Simulation summary

GaNb4S8 (F-43m) by AM05 -> total magnetic moment per atom 0.0 Bohr magnetons per atom
huntite-type gadolinium ferroborate by BLYP (remark: in its own antiferromagnetic order) -> total magnetic moment per atom 0.0 Bohr magnetons per atom
CeB4 (cerium tetraboride) (#127) by PBE+D3 -> total magnetic moment per atom 0.0 Bohr magnetons per atom
CuAs2O4 (copper(II) metaarsenite) (#135) by r2SCANh -> total magnetic moment per atom 0.1 Bohr magnetons per atom; vs measured: net moment = 0.15 μB/atom (at 1.85 K, by SQUID magnetometry, on randomly oriented crystals)
BaNiF4 (barium nickel tetrafluoride) (#36) by DFT-LDA (remark: in its own antiferromagnetic order) -> total magnetic moment per atom 0.0 Bohr magnetons per atom
A15 triniobium germanide (#223) by HSE06+D3 -> total magnetic moment per atom 0.2 Bohr magnetons per atom
BaFe2Se3 (Pnma) by r2SCAN+D4 (remark: in its own antiferromagnetic order) -> total magnetic moment per atom 0.0 Bohr magnetons per atom
CoB (cobalt monoboride) (#62) by r2SCANh -> total magnetic moment per atom 0.0 Bohr magnetons per atom
Mn2ZnAs2 (#164) by LAK (remark: in its own antiferromagnetic order) -> total magnetic moment per atom 0.0 Bohr magnetons per atom
Ba2CuTeO6 (C2/m) by r2SCAN meta-GGA (remark: in its own antiferromagnetic order) -> total magnetic moment per atom 0.0 Bohr magnetons per atom
fayalite (iron(II) orthosilicate) by r2SCAN+D4 (remark: in its own antiferromagnetic order) -> total magnetic moment per atom 0.0 Bohr magnetons per atom
Ni (nickel) by MS2 -> total magnetic moment per atom 0.8 Bohr magnetons per atom; vs measured: saturation moment per atom = 0.6 μB (fcc)
O'3-NaNiO2 (C2/m) by vdW-DF-cx -> total magnetic moment per atom 0.2 Bohr magnetons per atom
Mn4Nb2O9 (#165) by B3LYP (remark: in its own antiferromagnetic order) -> total magnetic moment per atom 0.0 Bohr magnetons per atom
fcc Ca (Fm-3m) by OFR2 -> total magnetic moment per atom 0.0 Bohr magnetons per atom
Pb4FeSb6S14 (P21/c) by revPBE+D3 (remark: D3 may have made this false; in its own antiferromagnetic order) -> total magnetic moment per atom 0.0 Bohr magnetons per atom